Simulation summary

We ran DFT (PBE) on LiHf$_5$ (P$\bar{6}$2m) and found that its density of states within about 0.2 eV of the Fermi level is 1.170 states/eV per atom.
When TaTiC (P3m1) is calculated with PET-OMat-S (machine-learned potential), the bulk modulus is 184 GPa.
We ran DFT (PBE) on Sc3YAlN5 (R3m) (remark: doubtful: the gap is so narrow that the bands may be crossed or inverted) and found that its calculated smallest direct gap is 1.131 eV.
Experiment gives CdSe (P63mc) a volume of 28.05 Å³/atom (diffraction). When wurtzite CdSe is calculated with DFT (LDA), the volume is 27 Å³/atom.
When Heusler YAu2In (Fm-3m) is calculated with AM05, the density of states within about 0.2 eV of the Fermi level is 0.402 states/eV per atom and the mean Fermi velocity is 8.479 10⁵ m/s.
We ran DFT (PBEsol) on HfZrNbN$_3$ (I4mm) (+3% biaxial strain in the (001) plane) and found that its lattice constant a is 3.257 Å, its lattice constant c is 13.34 Å, its density is 9.498 g/cm³, its mean distance to the nearest neighbour is 2.198 Å, its shortest distance from Zr to its first shell of neighbours is 2.179 Å and its strain normal to the (001) plane is -1.033 %.
When MnNiCo$_2$ (P4mm) is calculated with DFT (PBE), the magnetic moment is 1.0 μB/atom.
In experiments on unstrained AgAlS2 (I-42d), the band gap is 3.13 eV (single crystal, room-temperature gap). When AgAlS$_2$ (P3m1) (+2% uniaxial strain along [1-100]) is calculated with PBE0@PBE, the calculated smallest direct gap is 3.731 eV.